| Formula | Space group | System | Method | Remark | Result | experimental value |
|---|---|---|---|---|---|---|
| trigonal Al3PAsSb | P3m1 | biaxial ε∥ = +2.4%, (11-20) plane | B3PW91 | - | calculated smallest direct gap 1.408 eV | - |
| monoclinic ordered Cs0.5K0.5CdAs0.25P0.75 | Cm | - | TASK | - | calculated smallest direct gap 1.229 eV | - |
| orthorhombic BaAg2As4 | Fddd | - | HSE06 hybrid DFT | doubtful | calculated smallest direct gap 0.924 eV | - |
| tetragonal ordered Mg0.5Cd0.25Zn0.25O | P-4m2 | pressure: 8 GPa | vdW-DF3-opt2 | - | calculated smallest direct gap 1.421 eV | - |
| rock-salt BaO | Fm-3m | biaxial ε∥ = -1%, (001) plane | r2SCAN meta-GGA | - | calculated smallest direct gap 2.273 eV | unstrained BaO (NaCl type, Fm-3m): smallest direct gap = 3.98 eV (single crystal, 2 K, direct gap at X point) |
| orthorhombic ordered Cd0.5Zn0.5S0.75Se0.25 | Pmm2 | - | HSE06 hybrid DFT | - | calculated smallest direct gap 2.249 eV | - |
| trigonal Mg2HgZn3S6 | P3m1 | - | HSE06 hybrid DFT | - | calculated smallest direct gap 2.104 eV; hole mass (harmonic mean over directions) 0.576 m_e | - |
| stannite Cu2CdGeTe4 | - | - | HSE06 hybrid DFT | - | calculated smallest direct gap 0.751 eV | - |
| cubic Fr2PdH6 | Fm-3m | - | DFT (PBEsol) | - | calculated smallest direct gap 3.347 eV | - |
| tetragonal C2HgN2 | I-42d | pressure: 1 GPa | HSEsol | - | calculated smallest direct gap 6.162 eV | - |
| Sn2HfSiO8 | Imm2 | - | PBE0 | - | calculated smallest direct gap 4.579 eV | - |
| tetragonal K2NaSbO4 | I-4 | - | MGGAC | - | calculated smallest direct gap 3.694 eV | - |
| alpha-SnS | Pnma | -2.4% biaxial strain in the (010) plane | optB88-vdW | - | calculated smallest direct gap 1.144 eV | unstrained SnS (alpha-SnS, orthorhombic Pnma): smallest direct gap = 1.3 eV (single crystal, 300 K, spectroscopic ellipsometry) |
| monoclinic ThSe2Cl2 | C2/m | biaxial ε∥ = +1.5%, (001) plane | HSE06+D3(BJ) | - | calculated smallest direct gap 1.875 eV; energy relative to the unstrained cell 2.706 meV/atom; mean in-plane stress, positive in tension 1.016 GPa | - |
| trigonal Al3P2Sb | P3m1 | -2.4% uniaxial deformation along [11-20] | r²SCAN0 | - | calculated smallest direct gap 2.263 eV | - |
| CdSiPBi | I212121 | +1.2% uniaxial strain along [010] | HSE06 hybrid DFT | - | calculated smallest direct gap 0.297 eV; energy relative to the unstrained cell 0.663 meV/atom; uniaxial stress, positive in tension 0.687 GPa | - |
| CsMgAgS2 | Cmme | +1.5% biaxial strain in the (010) plane | HISS+SOC | - | calculated smallest direct gap 3.865 eV; energy relative to the unstrained cell 1.872 meV/atom; mean in-plane stress, positive in tension 0.698 GPa | - |
| tetragonal LaLuCu2O2Te2 | P4mm | - | B1WC | - | calculated smallest direct gap 2.281 eV | - |
| trigonal CdSn2Se2Te | P3m1 | biaxial ε∥ = +1.5%, (0001) plane | HSE06 hybrid DFT | - | calculated smallest direct gap 0.252 eV; energy relative to the unstrained cell 2.816 meV/atom; mean in-plane stress, positive in tension 1.054 GPa | - |
| rhombohedral PbZnSeTe | R3m | - | r²SCAN+rVV10 | - | calculated smallest direct gap 1.295 eV | - |
| tetragonal ordered SrS0.2Se0.8 | I4/mmm | pressure: 1 GPa | r²SCAN+D4 | - | calculated smallest direct gap 2.684 eV | - |
| tetragonal Na2CuAsS4 | I-42m | at the lattice parameters of Na2CuSbS4 | evGW0@r²SCAN | - | calculated smallest direct gap 1.970 eV | - |
| rhombohedral ordered Hg0.5Zn0.5O | R3m | - | r²SCAN0 | - | calculated smallest direct gap 0.855 eV | - |
| orthorhombic ordered SrSe0.25S0.5Te0.25 | Pmmm | - | DFT (PBEsol) | - | calculated smallest direct gap 1.851 eV | - |
| akimotoite (MgSiO3) | - | -1.5% uniaxial deformation along [1-100] | mBJ | - | calculated smallest direct gap 8.352 eV | unstrained MgSiO3 (enstatite, Pbca): band gap = 8.8 eV (300 K, normal-incidence specular reflectance) |
| trigonal CaMg5As4 | P-3m1 | biaxial ε∥ = -3%, (10-10) plane | optB88-vdW | - | calculated smallest direct gap 1.273 eV | - |
| monoclinic KLi2PO3S | Cm | - | DFT-LDA | - | calculated smallest direct gap 4.947 eV | - |
| tetragonal MgCu2GeTe4 | I-42m | - | HSE06 hybrid DFT | - | calculated smallest direct gap 0.931 eV | - |
| Pb3CdSSe3 | R3m | - | revPBE0 | - | calculated smallest direct gap 1.599 eV | - |
| ZnMoO4 | P2/c | -4.5% biaxial strain in the (100) plane | DD-RSH-CAM | - | calculated smallest direct gap 4.862 eV | ZnMoO4 (P2/c): optical gap = 3.17 eV (at an unstated temperature, by optical absorption, on a powder of microcrystals) |
| Al3N2P | Imm2 | - | TASK | - | calculated smallest direct gap 0.421 eV | - |
| tetragonal MgGeN2 | I-42d | pressure: 3 GPa | HSE06 hybrid DFT | - | calculated smallest direct gap 4.112 eV | MgGeN2 (Pna21): band gap = 4.28 eV (film, optical transmittance) |